Calculated properties

| formula | symmetry | system | functional | remark | result | expt. |
|---|---|---|---|---|---|---|
| BaAu2O4 | I4_1/a, #88 | - | PET-OMat-S (machine-learned potential) | - | cell volume per atom 16.0 Å^3/atom | volume 15.14 Å³/atom (diffraction) |
| K2Li2HfSe4 | C2/m | - | r2SCAN+D3(BJ)-ATM | doubtful | CBM effective mass 0.46 m_0 | - |
| AgCuHgGeSe4 | I-4 | +1% biaxial strain in the (100) plane | r2SCAN meta-GGA | - | cell volume per atom 25.0 Å^3/atom | - |
| NaRhCl6 | R-3, #148 | - | HSE06 hybrid DFT | - | cell volume per atom 23.9 Å^3/atom | - |
| Pt2CuAl | P4/mmm, #123 | - | GGA-PBEsol | - | average DOS within approximately ±0.2 eV of the Fermi level 0.187 states/eV per atom; average band velocity magnitude at E_F 6.102 10⁵ m/s; intraband plasma frequency ω_p (isotropic average) 4.098 eV; in-plane Drude plasma frequency 3.667 eV; intraband plasma frequency ω_p (E ∥ c) 4.846 eV; direction-averaged ρλ 20.91 10⁻¹⁶ Ω m² | - |
| Sr2ScAgF8 | I4/mmm | - | MS0 | - | CBM effective mass 0.69 m_0 | - |
| Y2ScAlO6 | R-3, #148 | - | r2SCAN meta-GGA | - | cell volume per atom 11.3 Å^3/atom | - |
| La2Cu2I | P-6m2, #187 | - | GGA-PBEsol | - | average DOS within approximately ±0.2 eV of the Fermi level 0.785 states/eV per atom; intraband plasma frequency ω_p (isotropic average) 2.758 eV; in-plane Drude plasma frequency 3.213 eV; direction-averaged ρλ 21.42 10⁻¹⁶ Ω m²; ρ_0λ within the basal plane 16.12 10⁻¹⁶ Ω m² | - |